crystal; space group; case; experimental value; theory; remark; result
W3MoTe8; P-6m2; +3% biaxial strain in the (0001) plane; -; DFT (LDA); -; directional harmonic mean hole mass ⟨1/m_h*⟩⁻¹ 1.016 m_0
B20 CoGe; -; under 2 GPa pressure; CoGe (P213) at ambient pressure: band gap = 0 eV (metallic, no gap); DFT (r2SCAN); -; calculated energy gap 0.00 eV
B₂NP; P3m1; -; -; PET-OMAD-S (machine-learned potential); -; formation energy -0.35 eV per atom
ZrGeSi₂O₈; P3m1; keeping the TiGeSi₂O₈ lattice; -; DFT (r2SCAN); -; "average nearest-neighbor distance ⟨d_NN⟩ 1.641 Å; average distance from the Zr site to its 4 nearest neighbors 1.877 Å"
ordered AlP₀.₅Sb₀.₅; P4̄m2; -; -; SevenNet-l3i5 (machine-learned potential); -; formation energy -0.34 eV per atom
AgAl; Cmmm; -; -; RPBE; -; calculated energy gap 0.00 eV
MgTiO₃; R3̄; keeping the MgSnO₃ lattice; unstrained MgTiO3 (geikielite, R-3): band gap = 3.7 eV; hybrid DFT (HSE06); -; calculated energy gap 5.06 eV
Cr₆RuPdN₂; P4/mmm; -; -; DFT-PBE; -; "theoretical density 8.018 g/cm3; average nearest-neighbor distance ⟨d_NN⟩ 2.070 Å; lattice parameter a 3.820 Å; unit-cell parameter c 7.770 Å; average distance from the Cr site to its 2 nearest neighbors 1.925 Å"
Na₃ClI₂; P3̄m1; (0001)-plane biaxial strain: +3%, cell clamped out of plane; -; SevenNet-0 (machine-learned potential); -; "strain energy 6.438 meV per atom; average in-plane stress (tensile positive) 1.013 GPa"
FeNiBi₂; Cmmm; under uniaxial strain of +2.4% in the [100] direction, other dimensions fixed; -; DFT-PBEsol; -; magnetization M 0.63 Bohr magnetons per atom
zinc-blende AlP; -; -1.6% isotropic strain within the (001) plane; unstrained AlP (F-43m): zone-centre TO phonon = 54.6 meV (300 K); PET-OMat-S (machine-learned potential); without LO-TO splitting; highest optical phonon frequency at Γ 439 1/cm
Ti₄CN₃; Pm3̄m; under 7.5 GPa pressure; -; DFT (LDA); -; calculated energy gap 0.00 eV
Hf₂SnGeO₈; Immm; +1% isotropic strain within the (100) plane; -; PBE0; -; calculated minimum direct band gap 4.436 eV
HfNbTi₂Si₄; Pmmm; +1.5% isotropic strain within the (100) plane; -; MACE-MPA-0 (machine-learned potential); -; average volume per atom 15.9 A^3/atom
NbPtSe4; P2/m; at 8 GPa; -; r2SCAN+rVV10; -; near-Fermi-level density of states (DOS, window half-width ≈ 0.2 eV) 0.594 states/eV per atom
Al₂Cu; I4/mmm; ε_[100] = +1%, uniaxial; -; DFT-PBE; doubtful; strain energy 0.575 meV per atom
WS₃; P4/nmm; -; -; DFT-PBE; doubtful; average volume per atom 32.5 A^3/atom
CaF2; Fm-3m; +1% biaxial strain in the (001) plane; -; PET-MAD-S 1.6+D3(BJ) (machine-learned potential); -; "strain energy 1.269 meV per atom; average in-plane stress (tensile positive) 1.585 GPa"
CrMoO6; Pmm2; -; -; SevenNet-l3i5 (machine-learned potential); "doubtful: it relaxed to a cell whose proportions differ from the given one's by over 8%; without LO-TO splitting"; highest optical phonon frequency at Γ 1075 1/cm
Co₇P₅As₂; Cmc2₁; -; -; DFT-PBE; -; formation energy -0.45 eV per atom
W₃Ge₂Si₄; Cm; under 4 GPa pressure; -; DFT-PBE; -; near-Fermi-level density of states (DOS, window half-width ≈ 0.2 eV) 0.134 states/eV per atom
Al3GaO6; Cm; -1.5% biaxial strain in the (010) plane; -; DFT-PBEsol; -; conduction-band effective mass 0.35 m_0
Fe3SSe2; P-3m1; -; -; DFT (LDA); -; magnetization M 0.93 Bohr magnetons per atom
Sc₂Se₂Te; -; atomically thin sheet, biaxial in-plane strain ε = -1.5%; -; DFT-PBE; doubtful; EA 4.96 eV
Sn₇C; Amm2; -; -; PBE+SOC; -; average volume per atom 31.6 A^3/atom
Ba₂FeNbO₆; P4/mmm; -; -; SevenNet-l3i5 (machine-learned potential); -; "Voigt–Reuss–Hill shear modulus 82.04 GPa; E_Hill 205.9 GPa; c11 269.8 GPa; c12 94.12 GPa; c13 88.98 GPa; c33 193.4 GPa"
Hf2ZrO6; P-3m1; -; -; HSE06@PBE; -; calculated minimum direct band gap 5.613 eV
MgGeO2; Cmc21; -; -; HSE06@PBE; -; calculated minimum direct band gap 3.361 eV
ordered Sn₀.₆Ge₀.₄; P4/mbm; ε_[110] = +0.5%, uniaxial; -; DFT (LDA); -; calculated energy gap 0.00 eV
ScYTa₂O₈; C2; -; -; DFT-PBE; -; calculated minimum direct band gap 3.958 eV
BiSbSeTe₂; R3m; -; -; PET-MAD-S 1.6+D3(BJ) (machine-learned potential); without LO-TO splitting; highest optical phonon frequency at Γ 175 1/cm
GeSi₅C₅Sn; P3; -; -; DFT-PBE; -; calculated minimum direct band gap 1.870 eV